r2SCAN0 gives Cu3SbSe3 (space group Pnma) a calculated least direct gap of 2.60 eV. r2SCAN+D4 gives hexagonal CrH (space group P63/mmc) a lattice constant a of 2.802 Å and a lattice constant c of 4.519 Å. Measurements on it find a = 2.719, c = 4.433 Å (powder, 8 K, neutron diffraction). revTPSS gives Bi4Ce3Pd3 (space group #220) a spin moment of Ce of 0.00 μB. GGA-PBEsol predicts that defect pyrochlore AgO3Sb has a lattice constant a of 10.288 Å. Experiment gives it a = 10.23 Å (cubic). revPBE predicts that alpha-CaN2Si has a volume of 12.6 Å³/atom. Experimentally, it has a volume of 12.11 Å³/atom (150 K, diffraction). r2SCAN, Reuss's bound, as under hydrostatic pressure predicts that Cs2HgCl4 (space group Pnma) has a bulk modulus of 9 GPa. revPBE gives Ca2N (space group #166) a bulk modulus of 33 GPa. As measured, it has a bulk modulus of 45 GPa (synchrotron powder XRD in a diamond-anvil cell at room temperature). optB88-vdW gives O4SeTl2 (space group #62) a lattice constant a of 7.967 Å, a lattice constant b of 6.062 Å and a lattice constant c of 10.962 Å. Experiment gives it a = 7.927, b = 6.086, c = 10.934 Å (291 K, diffraction, on the paper's own axes). r²SCAN gives perovskite BaS3Zr (space group #62) a lattice constant a of 7.136 Å, a lattice constant b of 10.028 Å and a lattice constant c of 7.031 Å. Measurements on it find a = 7.076, b = 9.991, c = 7.027 Å (single crystal, 296 K, single-crystal X-ray diffraction, on the paper's own axes). r2SCAN+rVV10 gives 2-MnP4 a spin moment of Mn of 0.00 μB. r2SCAN0 gives NaCl-type SeSr a highest phonon at Γ with LO-TO splitting of 207 cm⁻¹ and a LO phonon at Γ of 207 cm⁻¹. Experiment gives it a zone-centre LO phonon of 201 cm⁻¹. PBE+U predicts that kamiokite (Fe2Mo3O8) has a spin moment of Fe of 3.43 μB and a spin moment of Mo of 1.13 μB. When Fe2Mo3O8 (P63mc) is measured, the ordered moment is 4.6 μB (for Fe, 4.2 K, neutron powder diffraction). PBE0 predicts that marcasite-type OsP2 (space group #58) has a volume of 14.5 Å³/atom. When it is measured, the volume is 14.64 Å³/atom (diffraction). revPBE+D3 predicts that Al2Mn3O12Si3 garnet (remark: D3 may have made this false) has a calculated band gap of 2.64 eV. GGA-PBE predicts that DyFeO3 (space group #62) has an electronic permittivity of 11.6. r2SCAN+D4 gives lacunar spinel AlS8V4 (space group #216) a spin moment of V of 1.15 μB. evGW0 predicts that GaLiO2 (space group #33) (using the r²SCAN-relaxed structure) has a calculated band gap of 6.54 eV. When it is measured, the band gap is 5.2 eV. r2SCAN+D3 gives Na2O7W2 (space group #64) a calculated band gap of 4.35 eV. AM05 predicts that MnSO4 (space group Cmcm) has a calculated band gap of 2.23 eV. revPBE predicts that BiEuO9W2 (space group #62) has a net moment of 0.46 μB/atom. HSE06+D3 gives full-Heusler Ni2SnTi a volume of 13.2 Å³/atom. Experimentally, it has a volume of 14.11 Å³/atom (diffraction). GGA-PBEsol gives spinel ZnGa2O4 (space group Fd-3m) an energy of formation of -1.86 eV/atom. vdW-DF3-opt2 gives spinel MnO4V2 a volume of 10.6 Å³/atom. In the lab, MnO4V2 (Fd-3m) shows a volume of 11.04 Å³/atom (diffraction). HSE06+D3 predicts that CuFeS2 (space group I-42d) (remark: D3 may have made this false) has a calculated band gap of 1.57 eV. Experimentally, CuFeS2 (I-42d) has a band gap of 0.53 eV.